Simulation summary

ordered Sb2Se2.5S0.5, nanosheet
functional: r²SCAN+D4
remark: doubtful
electron affinity: 4.28 eV

In3Al3As2Sb4 (Cm, monoclinic), neutral Al vacancy (next to 1 As and 3 Sb), 36-site supercell, all Δμ = 0 relative to the elemental phases
functional: GGA-PBEsol
remark: doubtful: it relaxed to a cell whose proportions differ from the given one's by over 8%
defect formation energy: 1.36 eV

ordered YSc4Al0.5Ga0.5N6 (Cm, monoclinic)
functional: r²SCAN0
remark: doubtful: it includes the strain energy of another functional's geometry
formation energy referenced to the P3m1 phases of YSc4GaN6 and YSc4AlN6: 0.140 meV per atom

LiGaO2 (I-42d, tetragonal)
functional: HSE
cell length a: 4.459 Å
lattice parameter c: 8.671 Å
D_calc: 4.187 g/cm³
⟨dNN⟩: 1.883 Å
minimum atomic pair distance r_min: 1.851 Å
experiment: LiGaO2 (orthorhombic, class 2mm, Pna21): density 4.19 g/cm³

BeZn3Te3S (R3m, rhombohedral)
functional: HSE
effective mass of electrons: 0.26 mₑ

MoP (Pnma, orthorhombic)
functional: MACE-MPA-0 (machine-learned potential)
G_VRH: 126.9 GPa
Young's modulus (Voigt–Reuss–Hill average): 321.7 GPa
Poisson's ratio (Hill): 0.268
polycrystalline longitudinal sound velocity: 7.397 km/s
transverse wave speed cT in a polycrystalline solid: 4.165 km/s
elastic Debye temperature θD: 566.9 K
experiment: MoP (hexagonal WC-type, P-6m2): Debye temperature 573 K (single crystal, calorimetric, specific heat)

MnIrPt2 (P4/mmm, tetragonal), Cu on the Ir site, on 1 of 8 sublattice sites
functional: r²SCAN
D(E) averaged from about 0.4 eV below to about 0.4 eV above EF: 0.728 states/eV per atom
degree of spin polarisation around EF: 2.39 %
total spin moment per cell: 0.290 Bohr magnetons
maximum spin magnetic moment on a single atom: 3.882 Bohr magnetons

α-Cr, (311)-oriented surface, t_film = 11.5 Å
functional: HSE
WF: 4.05 eV
experiment: Cr (Im-3m): work function 4.6 eV (average value)

Ti4AuC2Sb (P-6m2), (11-20) surface, 6.2 Å film
functional: GGA-PBEsol
D(E) averaged from about 0.2 eV below to about 0.2 eV above EF: 0.698 states/eV per atom

MoSiC2 (R3m), neutral Si vacancy, 28-atom cell
functional: r²SCAN
mean radial shift ⟨Δr⟩ of the defect's first neighbours (negative if inward): 0.299 Å
largest atomic shift in the host crystal: 0.324 Å

MgScPd4Sn2 (R-3m, rhombohedral), (11-20)-oriented surface, t_film = 11.4 Å
functional: r²SCAN+SOC
theoretical E_gap: 0.00 eV

ZrNi5As (P4/mmm), Ga substituting for As, 1 in 4
functional: vdW-DF-cx
remark: doubtful: it includes the strain energy of another functional's geometry
substitutional energy: 0.08 eV

Th5Pb4 (P63/mcm), Cd substituting for Pb (8-fold site), 1 in 16
functional: r²SCAN+SOC
D(E) averaged from about 0.4 eV below to about 0.4 eV above EF: 0.767 states/eV per atom

Zr8C4N (R-3m, rhombohedral)
functional: PET-MAD-S 1.6 (machine-learned potential)
average volume per atom: 16.0 Å³/atom

Zn2SeTe (I-42d), (110) surface, 6.2 Å film
functional: PET-OMat-S (machine-learned potential)
specific surface energy: 0.28 J/m^2

ordered Cd0.25Hg0.5Zn0.25S (I-42m, tetragonal), (100)-oriented surface, t_film = 8.6 Å
functional: HSE
ionization energy: 6.91 eV

Co2Ru4Ni6Cu3 (C2/m)
functional: HSE
remark: doubtful
ΔHf: 0.04 eV/atom

two-layer pseudowollastonite (CaSiO3) (C2/c), In substituting for Ca (site 2 of 2), 1 in 6
functional: r²SCAN0
theoretical largest Eg near the Fermi energy: 3.058 eV
theoretical energy gap between occupied and unoccupied states: 2.587 eV
total spin moment per cell: 1 Bohr magnetons
maximum spin magnetic moment on a single atom: 0.227 Bohr magnetons

La2Ni2Ga (P4/mbm, tetragonal), (100)-oriented surface, t_film = 3.6 Å
functional: r²SCAN
theoretical E_gap: 0.00 eV

Nb12InAl3 (Pmmm), neutral Al vacancy (site 2 of 2), 32-atom cell
functional: GGA-PBEsol
D(E) averaged from about 0.4 eV below to about 0.4 eV above EF: 1.240 states/eV per atom

LaZnAl (Imm2), neutral La vacancy (site 2 of 2), 24-atom cell
functional: HSE12
remark: doubtful: the average over energy may be far from the value at the Fermi level itself, and can even change the other way
D(E) averaged from about 0.4 eV below to about 0.4 eV above EF: 0.376 states/eV per atom

Ti3Ir2NiGaSi2 (Amm2, orthorhombic)
functional: LDA
theoretical E_gap: 0.00 eV

MgCu2O4 (I41/amd, tetragonal), neutral F interstitial, supercell of 28 atoms
functional: HISS
theoretical largest Eg near the Fermi energy: 2.749 eV
theoretical energy gap between occupied and unoccupied states: 2.749 eV
total spin moment per cell: 1 Bohr magnetons
maximum spin magnetic moment on a single atom: 0.741 Bohr magnetons

Y2Ni2Te (P-6m2, hexagonal), neutral Ni self-interstitial, supercell of 35 atoms
functional: r²SCAN+rVV10
D(E) averaged from about 0.4 eV below to about 0.4 eV above EF: 0.798 states/eV per atom

Pd2AsTe (P-6m2)
functional: WC
D(E) averaged from about 0.2 eV below to about 0.2 eV above EF: 0.523 states/eV per atom

MnFe2Al3 (P4/mmm, tetragonal), (101)-oriented surface, t_film = 5.4 Å
functional: HSE
net magnetic moment μ: 1.11 Bohr magnetons per atom

La5PtZn4 (P4/mmm), (110) surface, 10.4 Å film
functional: GGA-PBEsol
D(E) averaged from about 0.2 eV below to about 0.2 eV above EF: 0.858 states/eV per atom

WAlO4 (C2/m, monoclinic), Na on the Al site, on 1 of 6 sublattice sites
functional: LAK
remark: doubtful: it includes the strain energy of another functional's geometry
substitutional energy: 3.21 eV

ZrRhCuSi2 (I-4m2, tetragonal), neutral Cu vacancy, supercell of 25 atoms
functional: r²SCAN
D(E) averaged from about 0.4 eV below to about 0.4 eV above EF: 0.461 states/eV per atom

Ag5Al3 (C2/m, monoclinic), neutral Ag vacancy (site 3 of 3), supercell of 24 atoms
functional: r²SCAN+SOC
D(E) averaged from about 0.4 eV below to about 0.4 eV above EF: 0.252 states/eV per atom

BaAgP (P63/mmc, hexagonal), (11-20)-oriented surface, t_film = 8.9 Å
functional: GGA-PBEsol
ionization energy: 3.31 eV

TiCo2Al2 (R3m, rhombohedral), (11-20)-oriented surface, t_film = 8.2 Å
functional: mBEEF
remark: doubtful
WF: 3.72 eV